## zinc-blende CdTe (F-43m), -1.5% biaxial strain in the (110) plane
PBEsol results
electron effective mass m*: 0.06 m0
measured: unstrained CdTe (F-43m): electron mass 0.11 m_e (density-of-states)

## α-Ga₂O₃ (R-3c, No. 167), P = 12 GPa
PBEsol results
volume: 9.3 Å3/atom
measured: Ga2O3 (C2/m) at ambient pressure: volume 10.44 Å³/atom (273 K, diffraction)